tetradymite-type Bi₂TeSe₂ by Boltzmann equation in r2SCAN+rVV10 => share of the lattice thermal conductivity that is tunnelling between modes at 300 K by the Boltzmann equation in r2SCAN 7.02 %, ratio of the best direction's lattice thermal conductivity to the worst's at 300 K by the Boltzmann equation in r2SCAN 2.75, lattice thermal conductivity in its worst direction at 300 K by the Boltzmann equation in r2SCAN 0.79 W/(m K), mean width of the phonons, as a share of their frequency, at 300 K by the Boltzmann equation in r2SCAN 3.41 %, mean lattice thermal conductivity in r2SCAN with dispersion forces at 300 K 1.71 W/(m K); vs experimental value: thermal conductivity = 1.45 W/(m K) (n-type)
strontium disilicide (SrSi₂) (P6/mmm) by G0W0 from r2SCAN => lifetime of electrons at 2 eV by G0W0 5.2 fs, inelastic mean free path of electrons at 2 eV by G0W0 5.6 nm, inelastic mean free path of electrons at 5 eV by G0W0 1.2 nm, lifetime of holes at 2 eV by G0W0 4.8 fs, inelastic mean free path of holes at 2 eV by G0W0 2.2 nm
F2 Fe1 O4 P1 Sr1 (P2₁/c) by r2SCAN+U => Debye mean of the sound speeds 3.56 km/s, highest sound speed in any direction 7.08 km/s, lowest sound speed in any direction 2.50 km/s, acoustic impedance of a polycrystal 25.2 MRayl, least lattice thermal conductivity at 300 K by Cahill's model 1.11 W/(m K)
Cr4 S8 Si1 (F4̄3m) by HSE06 => calculated band gap 1.77 eV
bixbyite In2O3 (Ia-3) by r2SCAN+rVV10 => volume 13.0 Å³ per atom; vs experimental value: volume = 12.94 Å³/atom (diffraction)
calcium tin oxide (Ca₆SnO₈) (Fm3̄m), temperature: 300, carriers: electrons, doping: 19 by r2SCAN's bands with HSE06's correction to the gap (with spin-orbit coupling) => calculated band gap with spin-orbit coupling 4.90 eV
Be1 Cl1 H1 (C2/m) by r2SCAN+rVV10 => density 1.62 g/cm³, cohesive energy 3.38 eV/atom
sodium tin sulfide (Na₂SnS₂) (Pnma) by r2SCAN+rVV10 => magnetic moment 0.00 μB per atom
intermetallic Ta₄W₃ (I4/mmm) by Eliashberg theory (on r2SCAN's linear response, with PBEsol's spin-orbit correction) => Sommerfeld coefficient γ in r2SCAN, with any correction for spin-orbit coupling 20.56 mJ/(mol K²), superconducting temperature by anisotropic Eliashberg theory in r2SCAN, with any correction for spin-orbit coupling 1.1 K, electron-phonon coupling λ in r2SCAN, with any correction for spin-orbit coupling 0.49, superconducting temperature by isotropic Eliashberg theory in r2SCAN, with any correction for spin-orbit coupling 0.9 K, London penetration depth without defects in r2SCAN, with any correction for spin-orbit coupling 36 nm, coherence length without defects in r2SCAN, with any correction for spin-orbit coupling 586 nm
As1 Ga1 S1 Zn1 (R3m) by HSE06+D3 => calculated band gap 2.04 eV
RbMg4Bi3 (P4/mmm) by r2SCAN+rVV10 => shear modulus 14 GPa, Young's modulus 35 GPa
cerium hafnium antimonide (Ce₃HfSb₅) (P6₃/mcm) by r2SCAN (remark: the magnetic order is undecided) => largest atomic moment 1.01 μB, magnetisation 0.05 T, size of the spin polarisation at Fermi level 11 %, lead of parallel spins over the best other order -1 meV per magnetic atom
tricalcium aluminate (Ca₃Al₂O₆) (I4/mmm) by DD-RSH-CAM => calculated excess of the least direct gap over the band gap by DD-RSH-CAM 0.32 eV
Ba3 Ge1 O5(101) surface (I4/mcm) by r2SCAN => ionization energy 4.31 eV
ordered Mg₀.₂Zn₀.₈Se (P3m1) by derived from AMSET without the carriers' screening of phonons (r2SCAN's bands fitted to HSE06's, with spin-orbit coupling), and from the phonons' Boltzmann equation (r2SCAN+rVV10) => peak figure of merit with electrons at 600 K for the lattice scaled from 300 K 0.0326
hafnium oxide (Hf₃O) (R3̄c) by the Boltzmann equation for a metal (on r2SCAN's electron-phonon coupling, with PBEsol's spin-orbit correction) => mean free path of electrons at 300 K 7.5 nm, phonon-limited resistivity at 300 K 53.76 μΩ cm, resistivity at 300 K of a square wire 8 nm wide in r2SCAN, with any correction for spin-orbit coupling 52.3 μΩ cm, Drude lifetime of the electrons at 300 K in r2SCAN, with any correction for spin-orbit coupling 21.5 fs, ratio of the highest to the lowest resistivity by direction in r2SCAN, with any correction for spin-orbit coupling 2.41, phonon-limited resistivity at 300 K along the best direction in r2SCAN, with any correction for spin-orbit coupling 32.81 μΩ cm
rubidium tin sulfide (Rb₂Sn₂S₃) (P2₁/c), temperature: 300 by derived from AMSET without the carriers' screening of phonons (r2SCAN's bands fitted to HSE06's, with spin-orbit coupling), and from the phonons' Boltzmann equation (r2SCAN+rVV10) => peak figure of merit with holes at 600 K for the lattice scaled from 300 K 0.201
intermetallic Hf₂Zn₃ (I4/mmm) by r2SCAN => formation energy -0.18 eV per atom
AgCuAl2S4 (I-42m) by r2SCAN+rVV10 => volume 19.5 Å³ per atom
Zr2Zn2Al (Cmmm) by r2SCAN => magnetic moment 0.00 μB per atom
lanthanum rhodium germanide (LaRh₆Ge₄) (P6̄m2), (303̄1) facet by r2SCAN => surface energy 1.77 J/m²
NbI2Cl2 (Immm) by r2SCAN+rVV10 => lattice thermal conductivity along a at 300 K by the Boltzmann equation in r2SCAN 4.14 W/(m K), lattice thermal conductivity along b at 300 K by the Boltzmann equation in r2SCAN 0.97 W/(m K), lattice thermal conductivity along c at 300 K by the Boltzmann equation in r2SCAN 0.84 W/(m K), free path beyond which half of the heat is carried at 300 K by the Boltzmann equation in r2SCAN 23.9 nm, mean lattice thermal conductivity with one isotope of each element at 300 K by the Boltzmann equation in r2SCAN 2.00 W/(m K), share of the heat-carrying phonons' scattering that is by four-phonon collisions at 300 K by the Boltzmann equation in r2SCAN 17.4 %
As1 Au2 P2(111) surface (C2/m) by r2SCAN => work function 5.19 eV
intermetallic Zr₅Os(101) surface (C2/m) by r2SCAN => work function 3.95 eV
wurtz-stannite Li₂CdGeS₄ by a fit to the RPA's screening (on r2SCAN's bands) => inverse range of the screening 1.22 Å⁻¹
Bi1 Sb1 Se3 (Pnma) by HSE06+D3 => formation energy -0.35 eV per atom
intermetallic Zr₄Ga₅ (I4/mmm) by r2SCAN with the coupling to phonons => Sommerfeld coefficient γ in r2SCAN, with any correction for spin-orbit coupling 15.64 mJ/(mol K²)
tantalum sulfide (Ta₂S₉) (P1̄) by r2SCAN+rVV10 => shear modulus 12 GPa, Young's modulus 30 GPa
potassium tantalum selenide (KTa₂Se₄) (Pm), (101̄) facet by r2SCAN+rVV10 => surface energy 0.39 J/m²
ordered Mg₀.₅Zn₀.₅S (I4̄2d), temperature: 300 by derived from AMSET without the carriers' screening of phonons (r2SCAN's bands fitted to HSE06's, with spin-orbit coupling), and from the phonons' Boltzmann equation (r2SCAN+rVV10) => peak figure of merit with holes at 600 K for the lattice scaled from 300 K 0.108
intermetallic Ti₅Re₄Al (R3̄m) by r2SCAN => magnetic moment 0.00 μB per atom
magnesium tetraboride (MgB₄) (Pnma) by Boltzmann equation in the hybrid HSE06 => share of the lattice thermal conductivity that is tunnelling between modes at 300 K by the Boltzmann equation in HSE06 3.62 %, ratio of the best direction's lattice thermal conductivity to the worst's at 300 K by the Boltzmann equation in HSE06 1.35, lattice thermal conductivity in its worst direction at 300 K by the Boltzmann equation in HSE06 13.16 W/(m K), mean width of the phonons, as a share of their frequency, at 300 K by the Boltzmann equation in HSE06 1.07 %, mean lattice thermal conductivity in HSE06 at 300 K 15.0 W/(m K)